Computed values

crystal; space group; system; method; remark; result; expt.
rock-salt MgO; -; F replacing O, 12.5% F; PBE; -; "calculated max. energy gap near E_F 3.474 eV; calculated HOMO-LUMO energy gap ΔE_HL 0.000 eV"; undoped MgO (rocksalt, Fm-3m): band gap = 7.5 eV (approximate value)
CaCl2; -; (111) film, about 8 Å thick, with I for the outermost Cl; PBEsol; -; VBM depth below vacuum 7.11 eV; -
rhombohedral Li₂Mg₄CoAu; R-3m; (11-20) face, 9.0 Å film; PBEsol; -; "mean NN distance 2.663 Å; film thickness t from the outermost nuclear positions 7.184 Å; shortest interatomic distance d_min 2.559 Å"; -
YLuTa2O8; P2; Ti substituting for Ta (site 2 of 2), 1 in 4; MS2; -; "total spin moment m_s of the cell 1 μ_B; maximum spin magnetic moment on a single atom 0.160 μ_B"; -
orthorhombic Sr₂PdO₃; Immm; -; PBEsol; -; calculated smallest valence-to-conduction band gap at the same k-point 0.534 eV; -
MoP; P-6m2; (11-20) surface, 9.6 Å film; r²SCAN; -; calculated VBM–CBM gap 0.00 eV; bulk MoP (P-6m2): band gap = 0 eV (a metal, no gap)
orthorhombic TiPBr; Pmmn; atomically thin sheet, 1 layer; optB88-vdW; doubtful; electronic DOS in a window of about ±0.2 eV centered on the Fermi energy 0.173 states/eV per atom; -
monoclinic Ge₂STe; Cm; -; PBE; -; "length of lattice vector a 7.470 Å; cell parameter along the b axis 4.030 Å; lattice constant c 6.891 Å; mass density 5.154 g/cm3; mean NN distance 2.601 Å; lattice angle β of the conventional cell 108.7 deg"; -
trigonal WMoSe₃Te; P3m1; neutral Mo antisite on the W site (next to 3 Se and 3 Te), 36-atom cell, from the pure elements; rev-vdW-DF2; -; formation energy -0.53 eV; -
Sb2AsS2; C2/m; (110) surface, 3.7 Å film; PBEsol; -; E_vac − E_F 4.91 eV; -
NiSi2; Fm-3m; -; PBEsol; -; electronic DOS in a window of about ±0.4 eV centered on the Fermi energy 0.284 states/eV per atom; -
orthorhombic CrCS; Pmn2₁; (1 0 0) face, 4.3 Å film; r²SCAN; doubtful: the cell's symmetry or starting geometry may have kept it from a lower structure; VBM depth below vacuum 4.58 eV; -